{"formula": "WC-type MoN", "sg": "P-6m2, No. 187", "observed": "MoN (P63mc): volume = 10.01 Å³/atom (diffraction)", "xc": "r²SCAN", "mean atomic volume [Å3/atom]": 10.1}